Computed values

Cs2MnF6 in P-3m1 (-1% biaxial strain in the (0001) plane) was studied in vdW-DF-cx, where its computed bandgap energy equals 2.40 eV. Hf2PdN in Cmcm was studied in MS1, where its electronic density of states near the Fermi level (within about 0.2 eV) equals 0.627 states/eV per atom. Cu1 Ru4 Ta3 in Pmmm, no. 47 was studied in MACE-MPA-0 (machine-learned potential), where its V/N equals 15.2 Å3/atom. Within DFT-HSE06, As1 B7 N3 P3 in Imm2, no. 44 (under 12 GPa pressure) is found to have a computed lowest direct bandgap of 1.000 eV. ordered Ta₀.₅Nb₀.₅S₀.₅Se₁.₅ in P3̄m1, no. 164 (under 8 GPa pressure) was studied in r2SCAN+D3(BJ), where its V/N equals 19.1 Å3/atom. ordered Cd₀.₅Zn₀.₅S in P4̄m2, no. 115 ((110) biaxial strain, ε = +0.8%) was studied in DFT-PBEsol, where its ε(0) equals 9.7. Within DFT (LDA), L10-ordered MnGa ([110] axis strained uniaxially by +1%) (remark: not the ground state) is found to have a net magnetization of 0.00 μ_B/atom. Within r2SCAN+D3(BJ), alpha-nitrogen (N) is found to have a V/N of 19.7 Å3/atom. C1 Fe2 Ru1 Zn1 in P4/mmm, no. 123 ([001] axis strained by +3.6%, remaining dimensions unchanged) was studied in mBEEF, where its net magnetization equals 0.84 μ_B/atom. Within r2SCAN+D3(BJ), S8O in Pca21 (at 6 GPa) is found to have a unit-cell parameter a of 12.12 Å, a lattice parameter b of 7.569 Å, a c lattice constant of 7.188 Å, a calculated density of 2.744 g/cc, a ⟨d_NN⟩ of 1.884 Å and a shortest S nearest-neighbour distance of 1.484 Å. Experiment gives S8O (Pca21) a = 13.197, b = 7.973, c = 8.096 Å (diffraction, on the paper's own axes). Experiment gives S8O (Pca21) at ambient pressure a density of 2.13 g/cm³. Ga1 Se5 Sr1 Ta1 in C2/c, no. 15 was studied in DFT-PBEsol, where its V/N equals 26.0 Å3/atom. Within DFT-r2SCAN, Fe1 Mn1 Ni3 in Cmcm, no. 63 (under 5 GPa pressure) is found to have a d_max from Mn to its first coordination shell of 2.673 Å and a relative volume change of -2.630 %. Within TM, Os3 Si1 in Fm3̄m, no. 225 is found to have an electronic density of states near the Fermi level (within about 0.2 eV) of 1.339 states/eV per atom and an average v_F of 2.788 10⁵ m/s. Sn2TiO4 in P42/mbc (-1.5% uniaxial strain along [110]) was studied in DFT-r2SCAN, where its computed lowest direct bandgap equals 1.257 eV. Experiment gives unstrained Sn2TiO4 (P42/mbc) a band gap of 1.5 eV (powder, surface photovoltage spectroscopy). Br2 I2 Pb1 Rb2 in I4/mmm, no. 139 was studied in vdW-DF3-opt2, where its V/N equals 44.3 Å3/atom. Within HSE06+D3(BJ), C1 Cl3 F3 Sn1 in C2/m, no. 12 (remark: doubtful: it includes the strain energy of another functional's geometry) is found to have a formation energy of -1.33 eV atom⁻¹. As1 Ga3 Te3 in R3m, no. 160 (under 3 GPa pressure) was studied in DFT-r2SCAN, where its electronic density of states near the Fermi level (within about 0.2 eV) equals 0.160 states/eV per atom. Within r2SCAN+rVV10, Co6 Mo1 Nb1 in P4/mmm, no. 123 is found to have a V/N of 11.7 Å3/atom. Within r2SCAN+rVV10, BF2 in Fm-3m is found to have a V/N of 9.0 Å3/atom. Experiment gives BF2 (P21/c) a volume of 14.07 Å³/atom (diffraction). Ag3 Al3 Co2 in P4/mmm, no. 123 (under 10 GPa pressure) was studied in SCAN+rVV10, where its electronic density of states near the Fermi level (within about 0.2 eV) equals 0.325 states/eV per atom, its spin polarization around the Fermi energy equals -9.91 % and its largest atomic spin magnetic moment equals 1.114 Bohr magnetons. Cl6 Hf2 K1 in P3̄1m, no. 162 was studied in DFT-r2SCAN, where its V/N equals 27.6 Å3/atom. Fe2 Ga3 Pt1 in P4/mmm, no. 123 was studied in DFT-PBEsol, where its V/N equals 12.7 Å3/atom. Cu2CdSnSe4 in C2 was studied in LDA+U, where its electronic density of states near the Fermi level (within about 0.4 eV) equals 0.453 states/eV per atom. Within SevenNet-l3i5 (machine-learned potential), Cr2 Rh1 Ta3 in P4/mmm, no. 123 is found to have a bulk elastic modulus of 218 GPa.